Computed values

Task: estimate the r2SCAN result for CuAl2O4 spinel.
Answer: magnetic moment per atom 0.1 μB/atom

Task: estimate the HSE06 result for WVO4 in Cmmm (ferromagnetic order).
Answer: magnetic moment per atom 0.4 μB/atom

Q: What does PBEsol give for PtNiCu2 in R3m?
A: The magnetic moment per atom is 0.1 μB/atom.

Task: estimate the PBEsol result for MgCu2ZnO4 in Pm (on the lattice of MgCd2ZnO4).
Answer: magnetic moment per atom 0.1 μB/atom

Task: estimate the PBE result for Li2CoCl4 in Cmmm (-4.5% biaxial strain in the (001) plane, other dimensions held).
Answer: magnetic moment per atom 0.4 μB/atom
Experiment gives unstrained Li2CoCl4 (Cmmm) a saturation moment per atom of 0.34 μB (powder, in a saturating field, 2.5 K, SQUID magnetisation at 70 kOe).

Task: estimate the HSE06 result for Ni4Co4CN in P4/mmm.
Answer: magnetic moment per atom 1.0 μB/atom

Task: estimate the LAK result for CrNbVN3 in P-6.
Answer: magnetic moment per atom 0.2 μB/atom

Q: What does PBE+rVV10L give for Ti2TaWCo8 in P3m1?
A: The magnetic moment per atom is 0.3 μB/atom.

Task: estimate the LAK result for Ni3Fe5 in Cmm2 (under 12 GPa).
Answer: magnetic moment per atom 1.9 μB/atom
Experimentally, Fe0.625Ni0.375 (alloy) at ambient pressure has a saturation moment per atom of 1.914 μB (2 K, mean moment, mainly fcc).

Task: estimate the PBE+U result for RbNiHfF7 in Cmcm.
Answer: magnetic moment per atom 0.2 μB/atom

Q: What does PBE give for infinite-layer CaCoO2 in P4/mmm (uniaxially strained by +1.6% along [100], zero transverse strain)?
A: The magnetic moment per atom is 0.5 μB/atom.

Q: What does PW91 give for a sheet of MnFeTe2 (+2% uniaxial strain in its plane, at right angles to a shortest lattice vector)?
A: The magnetic moment per atom is 0.9 μB/atom.

Task: estimate the LDA result for Mn2AsCl in P4mm (+2.4% equibiaxial strain in (001)).
Answer: magnetic moment per atom 0.0 μB/atom

Q: What does PBE give for SrRuO3 in I4/mcm?
A: The magnetic moment per atom is 0.4 μB/atom.
In the lab, SrRuO3 (Pnma) shows a net moment of 0.324 μB/atom (roughly, extrapolated to 0 K, by SQUID magnetometry, on a single crystal).

Q: What does RPBE give for MnFePd in Fmm2?
A: The magnetic moment per atom is 0.0 μB/atom.

Q: What does PBE give for YMnGa in P4/nmm?
A: The magnetic moment per atom is 0.8 μB/atom.